Simulation summary

Formula	Symmetry	lab value	Theory	Result
YCu2	Imma	a = 4.308, b = 6.891, c = 7.303 Å (diffraction, on the paper's own axes)	r2SCAN+D3	a 4.242 Å; b-axis lattice constant 6.776 Å; c-axis lattice parameter 7.198 Å
alpha-antimony tetroxide	-	a = 5.444, b = 4.809, c = 11.769 Å (cervantite (orthorhombic), 300 K, powder XRD full-profile refinement, on the paper's own axes)	BEEF-vdW	a 5.582 Å; b-axis lattice constant 4.928 Å; c-axis lattice parameter 12.019 Å
rock salt vanadium monoxide	-	formation enthalpy = -431.8 kJ/mol, or -2.238 eV/atom (face-centred cubic, 298 K)	r²SCAN	formation energy from the elements -2.2 eV per atom
Bi2Hg3S2Cl8	C2/m	band gap = 3.26 eV (optical measurement)	rev-vdW-DF2	calculated minimum direct energy gap 2.90 eV
NaSc(SeO3)2	Pnma	-	BEEF-vdW	formation energy from the elements -1.7 eV per atom
rhombohedral perovskite cesium germanium chloride	-	-	GGA-PBE	V/N 34 Å3/atom
MnP-type platinum silicide	-	formation enthalpy = -120 kJ/mol (298.15 K)	r2SCAN+rVV10	formation energy from the elements -0.7 eV per atom
cobalt tantalate	P42/mnm	optical gap = 3.22 eV (taking the gap as direct, at an unstated temperature, by diffuse reflectance, on a powder)	r2SCAN+D4	calculated Eg 1.7 eV
chalcopyrite CdSiAs2	I-42d	formation enthalpy = -74.5 kJ/mol	vdW-DF-cx	formation energy from the elements -0.1 eV per atom
FeB-type thorium monosilicide	-	volume = 24.08 Å³/atom (diffraction)	GGA-PBE	V/N 24 Å3/atom
ferruccite (sodium tetrafluoroborate)	Cmcm	formation enthalpy = -1844.7 kJ/mol (298 K)	r2SCAN+D4	formation energy from the elements -3.2 eV per atom
NbRh3	Pm-3m	a = 3.857 Å (diffraction)	vdW-DF3-opt2	a 3.868 Å
Pb2VO2(SeO3)2Cl	P21	a = 8.333, b = 5.317, c = 10.71 Å (single crystal, 293 K, single-crystal X-ray diffraction, on the paper's own axes)	AM05	a 8.488 Å; b-axis lattice constant 5.304 Å; c-axis lattice parameter 10.870 Å; β 112.44 degrees
CdO	Fm-3m	formation enthalpy = -258.35 kJ/mol, or -1.3388 eV/atom (single crystal, 298 K)	RPBE	formation energy from the elements -0.9 eV per atom
iron trigallide	P42/mnm	volume = 16.12 Å³/atom (diffraction)	GGA-PBEsol	V/N 15 Å3/atom
berthierite (FeSb2S4)	-	a = 11.423, b = 3.765, c = 14.174 Å (diffraction, on the paper's own axes)	r2SCANh	a 11.672 Å; b-axis lattice constant 3.762 Å; c-axis lattice parameter 14.538 Å
chalcopyrite AgFeSe2	I-42d	-	revPBE+D3	formation energy from the elements -0.2 eV per atom
rock salt barium telluride	-	formation enthalpy = -64.4 kcal/mol (298 K)	r2SCAN0	formation energy from the elements -2.3 eV per atom
B2 thallium bromide	-	volume = 31.52 Å³/atom (diffraction)	BEEF-vdW	V/N 35 Å3/atom
1T-germanium diiodide	-	a = 4.249 Å (CdI2 type)	OFR2	a 4.196 Å; c-axis lattice parameter 6.913 Å
XA-type Fe2CoSi	-	-	GGA-PBEsol	formation energy from the elements -0.4 eV per atom
EuAuSb	P63/mmc	volume = 26.70 Å³/atom (diffraction)	RPBE	V/N 28 Å3/atom
ThO2	Fm-3m	a = 5.597 Å (cubic)	MS2	a 5.570 Å
Cs2AgVS4	Fddd	a = 5.846, b = 13.943, c = 24.241 Å (diffraction, on the paper's own axes)	vdW-DF-cx	a 5.759 Å; b-axis lattice constant 13.864 Å; c-axis lattice parameter 23.913 Å